Within HSE06+D3, CsYZn2Te4 (space group P-3m1) is found to have a mean atomic volume of 32.3 Å^3/atom.
Ag4In2Mg13PbTe20 (space group I-4) was studied in r2SCAN+rVV10, where its density equals 4.63 g/cc and its E_coh equals 3.10 eV/atom.
Within r²SCAN, KSc9Zr4O2 (space group P-6m2) is found to have a density of 3.97 g/cc, a decomposition energy (negative if stable) of 167 meV per atom, an E_coh of 4.74 eV/atom and a Fermi-level density of states of 0.74 per eV per atom.
Within r2SCAN+rVV10, Ba2SrZrW2O5N4 (space group Cc) is found to have a ΔE_f of -2.24 eV/atom.
Y2Te3 (space group Fddd) was studied in HSE, where its theoretical band gap equals 1.17 eV.
Within SCAN, SiB3 (space group Imma) is found to have a net spin moment of 0.00 μ_B/atom.
Within r2SCAN+rVV10, Lu2Pd(001) surface (space group I4/mmm) is found to have an E_vac − E_F of 3.55 eV.
IrO20TaTi8 (space group I-4) was studied in r²SCAN, where its K_0 equals 181 GPa.
KBa7Sc4Nb4O24 (space group P-43m) was studied in r²SCAN, where its mean atomic volume equals 13.9 Å^3/atom.
Within r²SCAN, Ti3Pt2CuInSn2 (space group Imm2) is found to have a K_0 of 133 GPa.
Mg3RuI8 (space group P-3m1) was studied in HSE06+D3, where its theoretical direct band gap equals 2.91 eV, its density equals 5.37 g/cc and its decomposition energy (negative if stable) equals -5 meV per atom.
Within r²SCAN, Be2CdHgTe4 (space group I-4) is found to have a mean atomic volume of 28.2 Å^3/atom.
As measured, ClO4Rb (Pnma) has a volume of 16.82 Å³/atom (diffraction) and a formation enthalpy of -434.4 kJ/mol (298.15 K). Within a learned potential, on a structure that the potential relaxed and DFT didn't, ClO4Rb (space group P2_1/m) is found to have a V_MLIP (MLIP-relaxed geometry, not DFT-relaxed) of 16.05 Å^3/atom, a MLIP formation energy (MLIP-relaxed structure, no DFT relaxation) of -0.777 eV/atom and a MLIP energy above competing phases (MLIP-relaxed structure, no DFT relaxation) of 13 meV per atom.
NiPtZn2 (space group P4/mmm) was studied in r²SCAN, where its ΔE_f equals -0.42 eV/atom.
GaSi5V3(20-21) surface (space group P3_121) was studied in r²SCAN, where its surface energy γ equals 2.13 J/m².
B18Pt2ScTi10 (space group Cmmm) (element: Pt) was studied in r²SCAN, where its surface energy γ of the lowest-energy face in its most stable termination equals 1.92 J/m² and its top-view Pt coverage of the most stable facet equals 51 %.